First-principles data

[HSE06@PBE] Al2SeS [Pmn21], (100) surface, 3.7 Å film: theoretical minimum direct energy gap = 3.100 eV
[PBE] rock-salt gallium nitride: theoretical minimum direct energy gap = 2.755 eV [experiment: GaN (P63mc): band gap 3.44 eV (direct)]
[HSE06] monoclinic S3Sb4Se3 [P2/m, monoclinic], sheet, 2-layer: theoretical minimum direct energy gap = 0.702 eV [experiment: S3Sb4Se3 (alloy, Pnma): band gap 1.33 eV (nanostructure, optical absorption)]
[r2SCAN+rVV10] chalcopyrite As2BeSn (110) surface, slab thickness = 4.0 Å: theoretical minimum direct energy gap = 1.430 eV
[HSE06] trigonal BrPZn2 [P3m1, trigonal]: theoretical minimum direct energy gap = 0.759 eV
[HSE06@PBE] beta-indium monoselenide [P63/mmc, hexagonal], sheet, 1-layer-thick film: theoretical minimum direct energy gap = 2.375 eV [experiment: bulk InSe (P63/mmc): band gap 1.27 eV (300 K, optical absorption)]
[HSE06] Ge3STe2 [Cm], (010) surface, 4.0 Å film: theoretical minimum direct energy gap = 1.320 eV
[r2SCAN+D3(BJ)] monoclinic BiSb3Se3Te3 [Cm, monoclinic]: theoretical minimum direct energy gap = 0.249 eV